formula & space group & case & theory & remark & mean atomic volume [Å3/atom] & expt. \\
\hline
La2SeO5 & Aem2 & - & r²SCAN+rVV10 & - & 16.5 & - \\
Ni5Sn & C2/m & - & DFT-PBEsol & - & 11.8 & - \\
Li4OBr2 & I4/mmm & +2% biaxial strain in the (110) plane & revTPSS & - & 14.9 & - \\
Pb4SbAsBr2 & I-4m2 & +4.5% biaxial strain in the (001) plane & DFT-r2SCAN & - & 35.3 & - \\
NpS & Fm-3m & +2.4% biaxial strain in the (001) plane & DFT (LDA) & - & 20.2 & - \\
Mg3Ni2In2 & R-3m & - & r²SCAN+rVV10 & - & 17.4 & - \\
IrAsTe & Pmn21 & - & PBE0-1/3 & - & 20.1 & - \\
HgCl2 (mercuric chloride) & Pnma & - & rev-vdW-DF2 & - & 27.5 & volume 27.37 Å³/atom (diffraction) \\
Zn3Mg2S2Te3 & R3m & -2% uniaxial strain along [1-100] & DFT-r2SCAN & - & 26.2 & - \\
AlCoSr2 & R3m & - & DFT-r2SCAN & - & 31.9 & - \\
PtHfVSe6 & P3m1 & - & rev-vdW-DF2 & - & 22.2 & - \\
A15 SnTa3 & - & - & AM05 & - & 18.2 & volume 18.36 Å³/atom (diffraction) \\
PtCo2La6 & P-31m & - & SevenNet-0 (machine-learned potential) & doubtful: it relaxed to a cell whose proportions differ from the given one's by over 8% & 31.7 & - \\
BN (boron nitride) & P-6m2 & +3% uniaxial strain along [1-100] & r²SCAN+rVV10 & - & 9.0 & unstrained BN (F-43m): volume 5.91 Å³/atom (diffraction) \\
CBrAs & R3m & -1% biaxial strain in the (0001) plane & DFT (LDA) & - & 24.4 & - \\
Sn2HfS5Se & Cm & at 1.5 GPa & r²SCAN+rVV10 & - & 22.5 & - \\
NiCoFeMn & R3m & +3% biaxial strain in the (0001) plane & PET-OMat-S (machine-learned potential) & - & 11.3 & - \\
WMoV9 & Cm & - & MACE-MPA-0 (machine-learned potential) & - & 13.9 & - \\
Sn2Os3Nb2 & R3m & -3% uniaxial strain along [0001] & DFT-PBEsol & - & 17.3 & - \\
Ge4Sn3Se2Te5 & R3m & - & PET-OMat-S (machine-learned potential) & - & 29.1 & - \\
Ni14CoMn & Amm2 & -1.2% uniaxial strain along [010] & DFT-PBEsol & - & 10.4 & - \\
In2AlGaS4 & C2 & at 4 GPa & DFT-r2SCAN & - & 21.5 & - \\
GaAs5 & Cc & at 2 GPa & rev-vdW-DF2 & - & 21.0 & - \\
NiVNb2 & Ama2 & -1.6% uniaxial strain along [010] & DFT-PBEsol & - & 14.6 & - \\
MoWSSe3 & C2/m & - & r²SCAN+D3(BJ) & - & 19.9 & - \\
SrHOCl & P63mc & +0.75% biaxial strain in the (11-20) plane & MS-PBEl & - & 19.8 & - \\
Li2BaSiO4 (lithium barium orthosilicate) & I-42m & - & r²SCAN+rVV10 & - & 12.2 & Li2BaSiO4 (P63cm): volume 12.55 Å³/atom (298 K, diffraction) \\
Al2Au2Y & I4/mmm & - & DFT-HSE06 & - & 19.8 & - \\
Ga3B2SbN3As3 & P31m & - & DFT-r2SCAN & - & 14.9 & - \\
Ag8Tl & I4/mmm & - & BEEF-vdW & - & 19.6 & - \\
AlAg3S4 & Pmm2 & - & DFT-PBEsol & - & 21.1 & - \\
TaGa2SbO8 & Cmmm & at 6 GPa & MACE-MPA-0 (machine-learned potential) & - & 10.9 & - \\